Calculated properties

CsAu₂As (Fd3̄m) by r2SCAN -> density 5.90 g/cm³, cohesive energy 2.95 eV/atom
Ni₁₀Rh₃H₅ (C2/m) by r2SCAN -> magnetic moment 0.47 μB/atom
Na₂ZrS₃ (C2/m) by r2SCAN -> density 3.05 g/cm³, cohesive energy 4.47 eV/atom
Bi2O3 (P63mc) by r2SCAN -> calculated least direct gap 2.20 eV [experimental value: Bi2O3 (β, tetragonal, P-421c): band gap = 2.58 eV]
lithium persulfide (Pnnm) by r2SCAN -> formation energy -1.04 eV/atom
mariinskite (beryllium chromite) by r2SCAN -> formation energy -2.60 eV/atom
ScIr₃B₂ (P6̄2m) by r2SCAN -> largest atomic moment 0.19 μB, magnetisation 0.00 T, size of the spin polarisation at Fermi level 0.0 %, lead of parallel spins over the best other order 0.0 meV per magnetic atom
Cs₂CrSnCl₆ (I4/mmm) by HSE06 -> calculated band gap 1.63 eV
Mn(NH3)S (P21/m) by r2SCAN+rVV10 -> largest atomic moment 3.88 μB, magnetisation 0.00 T, lead of parallel spins over the best other order -221 meV per magnetic atom
CsTlBa₂I₆ (R3) by PBE -> density 4.00 g/cm³, energy above competing phases 12 meV/atom, cohesive energy 2.97 eV/atom
K₃B₆O₁₀Br (R3m) by r2SCAN -> magnetic moment 0.00 μB/atom
TlFeO₃ (Pnma) by r2SCAN -> volume 11.4 Å³/atom [experimental value: volume = 11.28 Å³/atom (diffraction)]
zinc blende cadmium(II) telluride (F4̄3m) by r2SCAN -> electronic permittivity by r2SCAN 7.53 [experimental value: electronic permittivity = 7.2 (optical dielectric constant)]
pseudo-hollandite RbCr₅Se₈ by r2SCAN fit to orders -> magnon bandwidth by the fit to orders 79 meV, Curie-Weiss temperature by the fit to orders 257 K, spin-wave stiffness by the fit to orders 75 meV Å²
caesium nitrate (P6₃/mmc) by r2SCAN -> magnetic moment 0.00 μB/atom
Na₂EuScO₄ (Cm) by PBEsol -> PBEsol gap of the bands other than f, at the valence in the Hubbard-I limit 3.7 eV